First-principles data

Compound, Symmetry, Case, Method, Remark, Result, expt.
MnCsSe2, "I-4m2, tetragonal", -, PBEsol, -, softest optical mode frequency at q = 0 (negative if unstable) 66.35 cm^-1, -
Cu2HgBrCl2I, P1, -, PET-OMat-S (machine-learned potential), without LO-TO splitting, highest optical phonon frequency at Γ 220 cm^-1, -
ZrNiSb, P63mc, -, r2SCAN+rVV10, -, mean atomic volume 18 Å³/atom, -
Ir2SrB2, "Fddd, orthorhombic", -, r2SCAN, -, heat of formation -0.7 eV atom⁻¹, -
Na2KCsTe2, "P4mm, tetragonal", -1.2% biaxial strain in the (110) plane, PBEsol, -, strain-induced change in total energy 1.143 meV atom⁻¹; mean biaxial stress (tension positive) -0.423 GPa, -
B19 VPt, Pmma, -, vdW-DF3-opt2, -, theoretical band gap 0.0 eV, -
SnTeS4, P2/m, -, LDA, -, mean atomic volume 22 Å³/atom, -
Ga2In3B2N7, "R3m, rhombohedral", -, PBEsol, doubtful: the gap is so narrow that the bands may be crossed or inverted, theoretical lowest direct bandgap 0.018 eV, -
Al2Zn2MgCa, "P-3m1, trigonal", -, r2SCAN, -, bulk resistivity at room temperature 17 μΩ·cm, -
BeZn4S5, I-4m2, +2.4% biaxial strain in the (001) plane, PBEsol, -, strain-induced change in total energy 6.449 meV atom⁻¹; mean biaxial stress (tension positive) 2.321 GPa, -
RbBrF2, "P63/mmc, hexagonal", +2% biaxial strain in the (0001) plane, HISS, -, theoretical band gap 5.6 eV, -
InZnCuBa, "R3m, rhombohedral", on the lattice of BaPtZnIn, PBEsol, -, theoretical band gap 0.0 eV, -
Zr2NbS3Te3, "Cm, monoclinic", -, r2SCAN+D3(BJ), -, crystallographic density D_x 5.436 g/cc; average distance from each atom to its closest neighbor 2.628 Å; a 19.21 Å; length of lattice vector b 3.689 Å; lattice constant c 6.537 Å; β (conventional cell) 95.78 °, -
D022 VNi3, I4/mmm, +1.6% uniaxial strain along [001], MEAM (force field), -, mean atomic volume 12 Å³/atom, unstrained VNi3 (I4/mmm): volume 11.31 Å³/atom (diffraction)
CdP2, "Pna21, orthorhombic", -1.5% uniaxial strain along [010], PBEsol, -, mean atomic volume 23 Å³/atom, unstrained CdP2 (Pna21): volume 23.07 Å³/atom (diffraction)
ScSbSe3, "P21/m, monoclinic", -, LDA, -, heat of formation -1.0 eV atom⁻¹, -
ZnSrBa2S4, "P2/m, monoclinic", -, MACE-MPA-0 (machine-learned potential), -, softest optical mode frequency at q = 0 (negative if unstable) -88.57 cm^-1, -
RuSrBa2O6, "R-3, rhombohedral", -, PBEsol+SOC, not the ground state, electronic density of states near the Fermi level (within about 0.2 eV) 0.552 states/eV per atom; highest spin moment of any atom 1.215 Bohr magnetons; magnitude of the largest atomic orbital magnetic moment 0.083 Bohr magnetons, -
CH4, "C2/c, monoclinic", at 6 GPa, PBEsol+D3, -, theoretical lowest direct bandgap 8.168 eV, -
Ge3C5, P1, -, r2SCAN, -, bulk modulus B_0 140 GPa, -
Sr2KAsO, "P4/mmm, tetragonal", -, SevenNet-l3i5+D3(BJ) (machine-learned potential), -, bulk modulus B_0 46 GPa, -
Al3Cd2Sr, "P6/mmm, hexagonal", -, LDA, -, heat of formation -0.2 eV atom⁻¹, -
MoSc2O6, "I-42m, tetragonal", -, HSE06, -, heat of formation -2.9 eV atom⁻¹, -
Sr3BaO4, "Pm-3m, cubic", at 2 GPa, PBEsol, -, mean atomic volume 18 Å³/atom, -
GaLiNiSr, "R3m, rhombohedral", -, r2SCAN+rVV10, -, electronic density of states near the Fermi level (within about 0.2 eV) 0.634 states/eV per atom; average electron speed at the Fermi level 4.299 10⁵ m/s, -
SnMg2O4, "Pbam, orthorhombic", -, PBEsol, -, softest optical mode frequency at q = 0 (negative if unstable) 110.0 cm^-1; average lattice thermal conductivity at 300 K 9.483 W/(m·K); average lattice thermal conductivity of the isotopically pure crystal at 300 K 9.650 W/(m·K), -
SnAlMo6, "Pm-3, cubic", -, r2SCAN, -, bulk modulus B_0 234 GPa, -
MgZnGa, I4mm, -, LDA, -, heat of formation 0.0 eV atom⁻¹, -
Zr6CuAg, Pm-3, -, r2SCAN, -, EPC constant λ 1.156; electron mean free path (EMFP) at 300 K 1.649 nm, -
GaRhIrSc, "F-43m, cubic", on the lattice of ScIrCoGa, PBEsol, -, electronic density of states near the Fermi level (within about 0.2 eV) 0.119 states/eV per atom, -
Ga3AlMg2O8, "R-3m, rhombohedral", -, PBEsol, without LO-TO splitting, highest optical phonon frequency at Γ 692 cm^-1, -
fluorite-type Al2Pt, -, "+2.4% uniaxial strain along [111], other dimensions held", HSE06, -, theoretical band gap 0.0 eV, "unstrained Al2Pt (Fm-3m): band gap 0 eV (a metal, no gap)"